Experiment gives Mg2TiO4 (Fd-3m) a density of 3.52 g/cm³ (293 K). At the GGA-PBE level, inverse spinel Mg2TiO4 (Imma) shows an a of 5.985 Å, a lattice parameter b of 6.018 Å, a cell parameter along the c axis of 8.541 Å, a density of 3.465 g/cc and a mean NN distance of 1.986 Å.

According to GGA-PBE, hexagonal BrPTi₂ (P6̄m2, no. 187) (under biaxial strain of +1% in the (0001) plane) has a lattice strain Δd/d0 of the (0001) planes of -0.541 %.

According to GGA-PBE, orthorhombic CoNi₃Pd₂ (Amm2, no. 38) (under biaxial strain of -3.6% in the (001) plane) has a magnetic moment of 0.7 Bohr magnetons per atom.

At the DFT-LDA level, tetragonal Ba₄O₁₅Sn₅Sr (P4/mmm, no. 123) shows an atomic volume of 14 Å^3/atom.

At the GGA-PBE level, cubic MoO₄Rb₂ (Fd3̄m, no. 227) (remark: doubtful) shows a CBM effective mass of 3.48 m₀.

According to HSE06@PBE, hexagonal AlBNP (P6̄m2, no. 187) (sheared by +4.5% between the [11̄00] and [112̄0] axes) has a calculated Eg of 1.4 eV.

At the PET-MAD-S 1.6+D3(BJ) (machine-learned potential) level, Mg4SiGe (P4/mmm) (+3% uniaxial strain along [100]) (remark: without LO-TO splitting) shows a highest-frequency Γ mode without LO–TO splitting of 346 1/cm.

At the B3LYP level, Cd6SSe2Te3 (P3m1) shows a calculated Eg of 1.2 eV.

In the lab, unstrained PdFe (disordered fcc, Fm-3m) shows a saturation moment per atom of 1.5 μB (298 K, atomically disordered). According to r²SCAN, PdFe (Pm-3m) (on the lattice of CoFe) has a magnetic moment of 1.7 Bohr magnetons per atom.

At the SevenNet-0 (machine-learned potential) level, InBP2 (P-4m2) (+3% biaxial strain in the (001) plane) shows an atomic volume of 18 Å^3/atom.

According to GGA-PBEsol, cubic F₆SiTl₂ (Fm3̄m, no. 225) (under biaxial strain of -3% in the (111) plane) has a strain-induced change in total energy of 2.938 meV per atom and an average in-plane normal stress (+ tensile, − compressive) of -0.904 GPa.

As measured, NaPSn (P63mc) has an optical gap of 0.95 eV (from a Tauc plot for an indirect gap, at an unstated temperature, by diffuse reflectance). At the PBE+SOC level, hexagonal NaPSn (P6₃mc, no. 186) shows a calculated Eg of 0.6 eV.

According to GGA-PBE, Ta2CrN3 (Immm) has a magnetic moment of 0.4 Bohr magnetons per atom.

Measurements on unstrained Se2W (P63/mmc) find a volume of 20.15 Å³/atom (diffraction). At the MACE-MPA-0+D3(BJ) (machine-learned potential) level, 2H-Se₂W (P6₃/mmc, no. 194) (uniaxial strain ∥ [0001]: -3.6%) shows an atomic volume of 20 Å^3/atom.

According to GGA-PBE, rhombohedral FeNiO₆Ti₂ (R3, no. 146) (under biaxial strain of +2% in the (0001) plane) has a magnetic moment of 0.6 Bohr magnetons per atom.

According to optB88-vdW, NbPI (P-6m2) has an atomic volume of 27 Å^3/atom.